PBEsol+D3(BJ)-ATM predicts that vacancy-ordered double perovskite Cs2HfBr6 (Fm-3m) has a volume of 32.2 Å³ per atom.
GGA-PBEsol gives V3Mo2 (R-3m) (at 12 GPa) a volume of 13.2 Å³ per atom.
HSE12 gives BaTiP2O8 (P-3m1) a volume of 14.0 Å³ per atom.
DFT-LDA predicts that cubic ordered Al0.25In0.75S (No. 221) has a volume of 20.3 Å³ per atom.
MACE-MPA-0 (machine-learned potential) predicts that Rb4Au4Se2TeS (Imm2) (at 6 GPa) has a volume of 27.4 Å³ per atom.
r²SCAN gives monoclinic In2Ga2N3As (No. 6) a volume of 15.9 Å³ per atom.
optB86b-vdW gives CsCl-type CoGa a volume of 11.6 Å³ per atom. In experiments on it, the volume is 11.92 Å³/atom (diffraction).
mBEEF predicts that rhombohedral YScSe2 (No. 160) has a volume of 22.5 Å³ per atom.
GGA-PBEsol gives rhombohedral B6P (No. 166) a volume of 8.7 Å³ per atom.
PET-MAD-S 1.6 (machine-learned potential) predicts that monoclinic SrMg2PAs (No. 8) has a volume of 24.1 Å³ per atom.
HSE predicts that tetragonal Y2SbTe (No. 123) has a volume of 29.2 Å³ per atom.
MACE-MPA-0 (machine-learned potential) predicts that monoclinic ZnNi5V4O16 (No. 12) has a volume of 11.3 Å³ per atom.